Task: estimate the HSE12s result for Nb3B4 (Immm) (-1% biaxial strain in the (100) plane).
Answer: atomic volume 10.1 A^3/atom
Measurements on unstrained Nb3B4 (Immm) find a volume of 10.97 Å³/atom (diffraction).